Q: What does r²SCAN0 give for alabandite (MnS)?
A: The cell volume per atom is 17.8 Å3/atom.
As measured, MnS (Fm-3m) has a volume of 17.82 Å³/atom (diffraction).

Task: estimate the B3LYP result for rhombohedral Zn2SiO4 (R-3, No. 148).
Answer: cell volume per atom 12.8 Å3/atom
Measurements on it find a volume of 12.46 Å³/atom (diffraction).

Q: What does PBE+D3 give for monoclinic Ga4SnSe7 (Pc, No. 7) (remark: D3 may have made this false)?
A: The cell volume per atom is 26.4 Å3/atom.
In the lab, it shows a volume of 26.25 Å³/atom (293 K, diffraction).

Q: What does HSE06 give for cubic MnPd (Pm-3m, No. 221)?
A: The cell volume per atom is 15.3 Å3/atom.
In the lab, MnPd (Pm-3m) shows a volume of 15.63 Å³/atom (diffraction).

Q: What does AM05 give for cubic CaB6 (Pm-3m, No. 221)?
A: The cell volume per atom is 10.1 Å3/atom.
Measurements on CaB6 (Pm-3m) find a volume of 10.17 Å³/atom (diffraction).

Q: What does r2SCAN give for ScOs2 (P63/mmc)?
A: The cell volume per atom is 16.5 Å3/atom.

Q: What does optB88-vdW give for monoclinic CeMoO4Cl (Pc, No. 7)?
A: The cell volume per atom is 15.6 Å3/atom.
When it is measured, the volume is 15.71 Å³/atom (297 K, diffraction).

Task: estimate the SCAN result for β-Ag8SnSe6 (remark: it relaxed far from the starting structure).
Answer: cell volume per atom 23.0 Å3/atom
In the lab, it shows a volume of 22.80 Å³/atom (diffraction).

Q: What does AM05 give for hexagonal Be (P63/mmc, No. 194)?
A: The cell volume per atom is 7.9 Å3/atom.
As measured, it has a volume of 8.11 Å³/atom (diffraction).

Task: estimate the PBE result for kamiokite (Fe2Mo3O8).
Answer: cell volume per atom 11.2 Å3/atom
Experiment gives it a volume of 11.20 Å³/atom (diffraction).

Q: What does revTPSS give for triclinic Rb2In2(Te4O10)(TeO3)2 (P-1, No. 2)?
A: The cell volume per atom is 17.9 Å3/atom.
Measurements on it find a volume of 17.27 Å³/atom (298 K, diffraction).

Task: estimate the r²SCAN+D3 result for CrB-type ScSi (Cmcm, No. 63).
Answer: cell volume per atom 17.8 Å3/atom

Task: estimate the r²SCANh result for orthorhombic MgTe2O5 (Pbcn, No. 60).
Answer: cell volume per atom 14.5 Å3/atom
Experimentally, it has a volume of 14.44 Å³/atom (295 K, diffraction).

Q: What does AM05 give for orthorhombic La3CuO2S3 (Pnma, No. 62)?
A: The cell volume per atom is 18.6 Å3/atom.
When it is measured, the volume is 19.20 Å³/atom (diffraction).

Task: estimate the rVV10 result for orthorhombic TiOBr (Pmmn, No. 59).
Answer: cell volume per atom 18.3 Å3/atom
Experiment gives it a volume of 18.77 Å³/atom (diffraction).

Q: What does PBE0 give for chalcopyrite CuGaS2 (I-42d)?
A: The cell volume per atom is 18.9 Å3/atom.
As measured, CuGaS2 (I-42d) has a volume of 18.72 Å³/atom (diffraction).